First-principles data

## Cu$_{3}$Zn (space group Pmm2, #25)
HSE results
calculated energy band gap: 0.0 eV

## La2W4PbSiGe2C2 (space group I4mm)
HSE results
elastic constant C$_{33}$: 248.8 GPa
elastic constant C$_{44}$: 80.24 GPa
highest Gamma-point phonon wavenumber of the calculated cell: 726.2 cm-1
Poisson's ratio (Voigt–Reuss–Hill average): 0.248
polycrystalline longitudinal sound velocity: 5.225 km s⁻¹
transverse sound velocity v$_{t}$ of the polycrystalline aggregate: 3.026 km s⁻¹

## GaAl$_{3}$As$_{3}$Sb (space group P3m1, #156), +2.4% biaxial strain in (0001), no Poisson relaxation
r²SCAN results
frequency of the lowest Γ-point optical mode (negative values denote imaginary frequencies): 48.77 cm-1

## CaCd$_{4}$Zn$_{2}$ (space group I4/mmm, #139)
GGA-PBEsol results
volume per atom: 20 Å3/atom

## Hg$_{3}$ZnSeTe$_{3}$ (space group Pmm2, #25)
PET-OMAD-S (machine-learned potential) results
bulk modulus B: 44 GPa

## zirconium trisulphide (space group P2$_{1}$/m, #11), +1% uniaxial strain parallel to [100]
rVV10 results
remark: without LO-TO splitting
highest-frequency Γ mode without LO–TO splitting: 498 cm-1
observed: unstrained ZrS3 (P21/m): highest zone-centre phonon 529 cm⁻¹ (298 K, Ag mode, Raman)

## Mg$_{3}$ZnO$_{4}$ (space group R$\bar{3}$m, #166), -1.5% uniaxial strain parallel to [0001]
GGA-PBEsol results
volume per atom: 9 Å3/atom

## Si$_{3}$Ge$_{2}$Sn (space group I$\bar{4}$m2, #119)
GGA-PBEsol results
remark: without LO-TO splitting
highest-frequency Γ mode without LO–TO splitting: 449 cm-1

## CaSc$_{2}$HfO$_{6}$ (space group R$\bar{3}$, #148)
HSE results
calculated minimum direct energy gap: 6.312 eV

## RbLi2Sb (space group Amm2)
GGA-PBEsol results
remark: doubtful
one-third of the trace of the high-frequency dielectric tensor: 6.577
direction-averaged n(0): 2.565

## PbSi$_{3}$CGe$_{3}$ (space group Pmm2, #25)
LAK results
remark: doubtful: so small a gap may close between the k-points
calculated energy band gap: 0.1 eV

## Pt$_{3}$In$_{2}$Cu (space group P$\bar{3}$m1, #164), in the Pt$_{3}$Ag$_{2}$Cu lattice
r²SCAN results
basal-plane resistivity due to electron-phonon scattering at 300 K: 11.49 uOhm cm
e-ph resistivity at 300 K (I ∥ c): 10.59 uOhm cm
electron-phonon coupling constant λ: 0.428
electron mean free path (EMFP) at 300 K: 9.227 nm

## Nb$_{2}$Pd (space group I4/mcm, #140)
HSE12 results
remark: without LO-TO splitting
highest-frequency Γ mode without LO–TO splitting: 321 cm-1

## Si$_{2}$CGe (space group Fmm2, #42), -2.4% [001] uniaxial strain, lateral dimensions fixed
GFN1-xTB (tight binding) results
remark: without LO-TO splitting
highest-frequency Γ mode without LO–TO splitting: 621 cm-1

## MgLaNi2P2 (space group P-3m1), -1% biaxial strain in the (11-20) plane
MACE-MPA-0 (machine-learned potential) results
remark: without LO-TO splitting
highest-frequency Γ mode without LO–TO splitting: 306 cm-1

## InAlP$_{2}$ (space group I$\bar{4}$2d, #122), +3% biaxial strain in (001), no Poisson relaxation
GFN1-xTB (tight binding) results
remark: without LO-TO splitting
highest-frequency Γ mode without LO–TO splitting: 355 cm-1

## infinite-layer SrCuO$_{2}$ (space group P4/mmm, #123), under +4.5% shear between [110] and [001]
GGA-PBEsol results
remark: without LO-TO splitting
highest-frequency Γ mode without LO–TO splitting: 518 cm-1
observed: unstrained SrCuO2 (Cmcm): highest zone-centre phonon 580 cm⁻¹ (single crystal, polarized far-infrared reflectivity fit)

## MoTa2W3 (space group Cmm2)
r2SCAN+SOC results
electronic density of states near the Fermi level (within about 0.2 eV): 0.514 states/eV per atom

## RuNiCuAl$_{3}$ (space group P4mm, #99)
r²SCAN results
volume per atom: 13 Å3/atom

## MgAu$_{2}$Al (space group Cm, #8)
r2SCAN+SOC results
electronic density of states near the Fermi level (within about 0.2 eV): 0.219 states/eV per atom
average electron speed at the Fermi level: 10.72 10⁵ m/s

## MgSc$_{2}$Ga (space group Fm$\bar{3}$m, #225)
r²SCAN results
electronic density of states near the Fermi level (within about 0.2 eV): 0.650 states/eV per atom
average electron speed at the Fermi level: 3.045 10⁵ m/s
free-carrier plasma energy averaged over all directions: 3.030 eV
orientation-averaged ρλ product: 18.38 10⁻¹⁶ Ω m²

## Ga$_{2}$Al$_{3}$As$_{5}$ (space group Cm, #8), 4 GPa
HISS+SOC results
calculated energy band gap: 2.1 eV

## HfAuIn (space group F$\bar{4}$3m, #216)
r²SCAN results
remark: without LO-TO splitting
highest-frequency Γ mode without LO–TO splitting: 162 cm-1

## K2YO6Br (space group Fm-3m)
DD-r2SCANH+SOC results
calculated energy band gap: 3.8 eV

## Ta4W (space group I4/m)
GGA-PBEsol results
volume per atom: 17 Å3/atom

## Li$_{2}$ZnCl$_{2}$Br$_{2}$ (space group Cmmm, #65)
PBEsol+D3(BJ) results
volume per atom: 19 Å3/atom

## PbMnF$_{6}$ (space group R$\bar{3}$, #148)
r²SCAN results
formation energy from the elements: -2.7 eV per atom

## BaLa$_{2}$O$_{2}$ (space group I4/mmm, #139)
BLYP results
remark: doubtful: it relaxed to a cell whose proportions differ from the given one's by over 8%
electronic density of states near the Fermi level (within about 0.2 eV): 1.134 states/eV per atom
G$_{Hill}$: 12.52 GPa
isotropic Young's modulus in the Voigt–Reuss–Hill (VRH) scheme: 32.13 GPa
elastic constant C$_{11}$: 64.04 GPa
elastic constant C$_{12}$: 7.57 GPa
elastic constant C$_{13}$: 16.12 GPa

## magnesium selenide (space group P4$_{2}$/mnm, #136), 1.5 GPa
PET-OMAD-S (machine-learned potential) results
volume per atom: 26 Å3/atom

## BaZnGa (space group Imm2, #44)
PET-OMat-S (machine-learned potential) results
frequency of the lowest Γ-point optical mode (negative values denote imaginary frequencies): 47.53 cm-1

## Mg$_{4}$ZnO$_{5}$ (space group I4/m, #87), +1.5% (100) biaxial strain
GGA-PBEsol results
energy difference ΔE with respect to the unstrained lattice: 3.860 meV atom⁻¹
average in-plane stress (tensile positive): 4.502 GPa

## BaCo$_{2}$GeP (space group I4mm, #107)
WC results
remark: doubtful: it includes the strain energy of another functional's geometry
formation energy from the elements: -0.7 eV per atom